Computed values

Task: estimate the r2SCAN result for rock-salt ScN.
Answer: r2SCAN electronic dielectric constant 10.24
As measured, ScN (Fm-3m) has an electronic permittivity of 8.3 (film, spectroscopic ellipsometry).

Q: What does the study of a defect (r²SCAN, against HSE06's band edges, with one trapped carrier's self-interaction removed) give for In vacancy in InAlN2 [Pna21]?
A: The defect formation energy for a midgap Fermi level, minimized over the allowed atomic chemical potentials is 6.12 eV.

Task: estimate the r2SCAN result for tetragonal Y5Pt2Bi [I4/mcm] (elements: metals).
Answer: lowest formation energy of an A_B + B_A antisite defect pair 1.18 eV

Q: What does r2SCAN give for tetragonal Eu2MnSi2O7 [P-421m]?
A: The maximum local moment m_max is 6.77 Bohr magnetons, the magnetization is 0.62 T and the energy by which FM order is favored over the best competing order is -14 meV per magnetic atom.
In the lab, Eu2MnSi2O7 (P-421m) shows an ordered moment of 7.3 μB (for Eu, 3 K, neutron powder diffraction) and a saturation moment per atom of 0.75 μB (powder, M(H) up to 9 T at 1.8 K).

Task: estimate the r²SCAN+rVV10 result for monoclinic PtIn31Te16Se32 [Cm] (remark: the magnetic order is undecided).
Answer: maximum local moment m_max 0.31 Bohr magnetons, magnetization 0.00 T and energy by which FM order is favored over the best competing order 0.0 meV per magnetic atom

Q: What does r²SCAN+rVV10 give for Na3Ag3W2O6F6 [R-3]?
A: The shear modulus is 15 GPa and the Young's modulus E is 41 GPa.

Task: estimate the PBEsol result for tetragonal ordered Hg0.25Cd0.75Se [P-4m2].
Answer: mass density 6.26 g/cm^3 and E_hull (compound itself excluded from the hull) 2 meV/atom

Task: estimate the r²SCAN+U+rVV10 result for monoclinic VO2 (011) [P21/c].
Answer: surface energy σ 0.7 J m-2

Task: estimate the r2SCAN result for rhombohedral Ir3S8 [R-3].
Answer: formation energy -0.4 eV atom⁻¹

Task: estimate the r²SCAN+rVV10 result for 24R-SiC.
Answer: bulk modulus B_0 230 GPa
Experimentally, SiC (phase not stated) has a bulk modulus of 213 GPa (ceramic).

Task: estimate the r2SCAN result for the (100) surface of CsCl-type IrGa [Pm-3m].
Answer: electron work function 4.4 eV

Q: What does r2SCAN give for Ni3AlO6 [R3] (remark: the magnetic order is undecided)?
A: The maximum local moment m_max is 1.18 Bohr magnetons, the magnetization is 0.39 T, the spin polarization ratio at the Fermi energy (absolute value) is 100 % and the energy by which FM order is favored over the best competing order is 1 meV per magnetic atom.

Task: estimate the r²SCAN+rVV10 result for Mg3Hg2Se5 [Imm2].
Answer: shear modulus 15 GPa and Young's modulus E 41 GPa

Q: What does the study of adsorption in BEEF-vdW (on RPBE's structures) give for orthorhombic NbW (010) [Cmmm]?
A: The standard deviation of the oxygen adsorption energy over the BEEF-vdW ensemble is 0.19 eV, the standard deviation of the nitrogen adsorption energy over the BEEF-vdW ensemble is 0.14 eV and the Bayesian error estimate (BEEF-vdW) for the difference in nitrogen and oxygen adsorption energies is 0.20 eV.

Task: estimate the r²SCAN+rVV10 result for rhombohedral Ca4ZnO5 (10-17) [R-3m].
Answer: surface energy σ 1.0 J m-2

Task: estimate the r²SCAN+rVV10 result for tetragonal La2PbHO [I-4m2].
Answer: bulk modulus B_0 70 GPa